Simulation summary

crystal & space group & system & functional & remark & result & lab value \\
\hline
YZn5 & F-43m, no. 216 & - & optPBE-vdW & - & density of electronic states g(E) within roughly 0.2 eV on either side of the Fermi level 0.409 states/eV per atom & - \\
Pd2CuSn4 & R-3m & +1.8% shear strain between [0001] and [1-100] & r2SCAN & - & density of electronic states g(E) within roughly 0.2 eV on either side of the Fermi level 0.352 states/eV per atom; strain energy 0.795 meV/atom; shearing stress (τ) 0.683 GPa & - \\
δ′-dititanium nitride & - & -3% equibiaxial strain in (100), other strain components zero & SOGGA11 & - & density of electronic states g(E) within roughly 0.2 eV on either side of the Fermi level 0.446 states/eV per atom; strain energy 33.38 meV/atom; average of the two in-plane principal stresses (tension taken as positive) -14.24 GPa & - \\
MoPdNi2Ge2 & P4mm, no. 99 & ε_[001] = -0.5%, uniaxial & AM05 & - & density of electronic states g(E) within roughly 0.2 eV on either side of the Fermi level 0.855 states/eV per atom & - \\
YCu4Ga & Cmmm, no. 65 & - & vdW-DF2 & - & density of electronic states g(E) within roughly 0.2 eV on either side of the Fermi level 0.454 states/eV per atom & - \\
CaZrBi2 & R-3m & +1.2% uniaxial strain along [1-100] & r2SCAN-L & - & density of electronic states g(E) within roughly 0.2 eV on either side of the Fermi level 0.238 states/eV per atom; average electron speed at the Fermi level 5.101 10⁵ m/s & - \\
Ta2MoSi6 & C222, no. 21 & - & r2SCAN & - & density of electronic states g(E) within roughly 0.2 eV on either side of the Fermi level 0.279 states/eV per atom & - \\
BaZn2AlSn & I4mm, no. 107 & - & r2SCAN+SOC & - & density of electronic states g(E) within roughly 0.2 eV on either side of the Fermi level 0.330 states/eV per atom & - \\
Nb6InSn & Pm-3 & +1% uniaxial strain along [001] & r2SCAN+rVV10 & - & density of electronic states g(E) within roughly 0.2 eV on either side of the Fermi level 1.396 states/eV per atom; strain energy 0.302 meV/atom; longitudinal stress in uniaxial tension (+) or compression (−) 0.930 GPa & - \\
Zr2PtH2 & I4/mmm, no. 139 & - & revTPSS & - & density of electronic states g(E) within roughly 0.2 eV on either side of the Fermi level 0.693 states/eV per atom & - \\
L12 Mn3Ge & Pm-3m, no. 221 & ε_[001] = -1.2%, uniaxial & PBEsol & - & density of electronic states g(E) within roughly 0.2 eV on either side of the Fermi level 1.119 states/eV per atom; average electron speed at the Fermi level 1.875 10⁵ m/s; DOS spin polarization near E_F 62.68 %; maximum atom-resolved spin moment 1.690 μ_B; strain energy 0.309 meV/atom; longitudinal stress in uniaxial tension (+) or compression (−) -0.766 GPa & unstrained Mn3Ge (Pm-3m): ordered moment 0.87 μB (powder, for Mn, saturation magnetisation per Mn) \\
V6Ga2C & Immm, no. 71 & - & LDA & doubtful: the result may owe much to the strain of another method's geometry & density of electronic states g(E) within roughly 0.2 eV on either side of the Fermi level 0.834 states/eV per atom & - \\